Computed values

L10 NiFe (P4/mmm) by PBEsol => total magnetic moment per atom 1.6 μB/atom; vs experiment: Fe0.5Ni0.5 (alloy, Fm-3m): saturation moment per atom = 1.69 μB (experimental value quoted from Swartzendruber et al.)
Ge3NbO8 (#115) by WC (remark: doubtful) => density of electronic states g(E) within roughly 0.4 eV on either side of the Fermi level 0.205 states/eV per atom
CaCdS2O8 (Amm2) by SevenNet-l3i5 (machine-learned potential) => mean atomic volume 13 Å3/atom
Cs2Au2I3Cl3 (Fmm2), -3.6% uniaxial strain along [001] by PET-OMAD-S+D3(BJ) (machine-learned potential) => mean atomic volume 32 Å3/atom
sodium silver chloride (Na3Ag2Cl5) (#12), ε_[001] = +0.75%, uniaxial by PBE => energy relative to the unstrained structure 0.039 meV per atom, tension-positive uniaxial stress 0.208 GPa
ZrHf2IrSi4 (Pm) by LDA (remark: doubtful: it includes the strain energy of another functional's geometry) => formation enthalpy -0.7 eV per atom
gallium antimonide (GaSb), sheet by PBEsol (remark: doubtful) => density of electronic states g(E) within roughly 0.2 eV on either side of the Fermi level 0.193 states/eV per atom
titanium germanide (TiGe) (#216) by PBE (remark: doubtful: the cell is unstable against strain in DFT) => elastic constant C11 50.34 GPa, elastic constant C12 64.71 GPa, elastic constant C44 -12.74 GPa
Cd2HfPbO6 (I4/m) by PBE => electron effective mass m* 0.17 m_e
Ge2PbSi (#160), ε = -3% along [1-100], all other strain components zero by LAK => density of electronic states g(E) within roughly 0.2 eV on either side of the Fermi level 0.108 states/eV per atom
2H-GaCuO2 (P63/mmc) by PBE => mean atomic volume 11 Å3/atom; vs experiment: GaCuO2 (R-3m): volume = 11.32 Å³/atom (diffraction)
LiGaF4 (R-3m) by PET-MAD-S 1.6+D3(BJ) (machine-learned potential) => lowest zone-center optical phonon frequency (negative if imaginary) -59.68 cm^-1
cadmium mercury selenide (CdHg4Se5) (#44) by PBEsol => lowest zone-center optical phonon frequency (negative if imaginary) 19.68 cm^-1
MgLaAlO4 (I4mm) by MACE-MPA-0 (machine-learned potential) (remark: without LO-TO splitting) => highest Γ-point phonon frequency 809 cm^-1
barium strontium zirconium oxide (Ba2SrZr3O9) (#25) by PBE (remark: doubtful) => hole conductivity effective mass (directional harmonic mean) 1.359 m_e
strontium aluminum zirconium oxide (SrAl2ZrO6) (#123), external pressure of 2 GPa by r2SCAN => theoretical direct gap Eg,dir 2.755 eV
MgLaTiO4 (I4mm) by SevenNet-0 (machine-learned potential) (remark: without LO-TO splitting) => highest Γ-point phonon frequency 748 cm^-1
zirconium titanium silicide (ZrTiSi2) (#26) by PW91 => density of electronic states g(E) within roughly 0.4 eV on either side of the Fermi level 0.376 states/eV per atom
sodium lanthanum hafnium oxide (NaLaHf2O6) (#121), under biaxial strain of +1% in the (110) plane by SevenNet-0 (machine-learned potential) => mean atomic volume 14 Å3/atom
magnesium zinc oxide (MgZn2O3) (#186), external pressure of 6 GPa by PBEsol => mean atomic volume 11 Å3/atom
mercury magnesium sulfide (HgMg3S4) (#6), external pressure of 4.5 GPa by PBEsol => lowest zone-center optical phonon frequency (negative if imaginary) 23.26 cm^-1, mean high-frequency relative permittivity 5.082, direction-averaged n(0) 2.254
Br2F2Ti (#65) by PET-OMAD-S+D3(BJ) (machine-learned potential) => mean atomic volume 23 Å3/atom
SrAlGeH (P3m1) by PBE => theoretical direct gap Eg,dir 1.311 eV
intermetallic Nb3W2Mo2 (#42), (001) in-plane biaxial strain of +2.25%, no out-of-plane cell relaxation by r2SCAN => mean nearest-neighbour distance 2.769 angstrom, shortest Nb nearest-neighbour distance 2.800 angstrom, longest center-to-vertex distance in the Nb coordination polyhedron 3.378 angstrom